Calculated properties

Q: What does HSE give for hexagonal LaO3H3?
A: The calculated Eg is 5.41 eV.

Q: What does r²SCAN+rVV10 with independent particles and HSE06's gap, where absorption reaches 1 per μm give for chalcopyrite SnZnP2 (gap: HSE06, wavelength: 589, thickness: 500)?
A: The photon energy at α = 1 × 10⁴ cm⁻¹ is 1.77 eV.

Task: estimate the HSE result for PtF4 in Fdd2.
Answer: calculated Eg 3.47 eV

Q: What does r²SCAN+rVV10 give for Ga2PtMn2 in Cmmm?
A: The maximum local magnetic moment is 3.93 μ_B, the saturation magnetisation μ_0M_s is 0.00 T, the absolute spin polarisation at the Fermi level is 0.0 % and the energy by which FM order is favored over the best competing order is -57 meV per magnetic atom.

Task: estimate the GGA-PBE result for AlPO4 in Cm.
Answer: mass density 1.77 g/cm^3, E_hull (compound itself excluded from the hull) 36 meV atom⁻¹ and energy of cohesion 5.83 eV/atom
Experiment gives AlPO4 (berlinite, P3121) a density of 2.618 g/cm³ (calculated from X-ray cell).

Task: estimate the GGA-PBE result for NaMnCr2O6 in C2/c.
Answer: maximum local magnetic moment 3.56 μ_B, saturation magnetisation μ_0M_s 0.76 T, absolute spin polarisation at the Fermi level 100 % and energy by which FM order is favored over the best competing order 1 meV per magnetic atom

Q: What does r²SCAN+rVV10 give for ZrBaB2S6 in R-3?
A: The cell volume per atom is 23.9 Å³ per atom.

Q: What does r²SCAN give for GaCo2MnNb2 in R-3m?
A: The formation energy per atom is -0.19 eV/atom.

Task: estimate the HSE result for cubic double perovskite TaScPb2O6.
Answer: calculated Eg 3.65 eV

Q: What does GGA-PBE give for AlYF6 in Fm-3m (spin-restricted)?
A: The rigidity modulus is 41 GPa and the tensile modulus is 108 GPa.

Task: estimate the r²SCAN+U result for cubic MoO3.
Answer: cell volume per atom 13.6 Å³ per atom
Experimentally, MoO3 (Pnma) has a volume of 12.69 Å³/atom (diffraction).

Q: What does r²SCAN give for Ta3Zr2B14 in Amm2?
A: The mass density is 8.51 g/cm^3, the E_hull (compound itself excluded from the hull) is 50 meV atom⁻¹, the energy of cohesion is 7.04 eV/atom and the electronic density of states at the Fermi level N(EF) is 0.18 per eV per atom.

Task: estimate the rev-vdW-DF2 result for PtCa3I4 in P-3m1 (remark: the crystal is unstable).
Answer: decomposition energy for loss of solid I 1.38 eV per I atom

Task: estimate the GGA-PBE result for AuRbI3 in C2/m.
Answer: mass density 4.94 g/cm^3, E_hull (compound itself excluded from the hull) -11 meV atom⁻¹ and energy of cohesion 2.24 eV/atom

Task: estimate the GGA-PBE result for Mg2In5Ga in P4/mmm.
Answer: formation energy per atom -0.05 eV/atom

Q: What does HSEsol give for K2PdCl5 in P4/mmm?
A: The cell volume per atom is 28.2 Å³ per atom.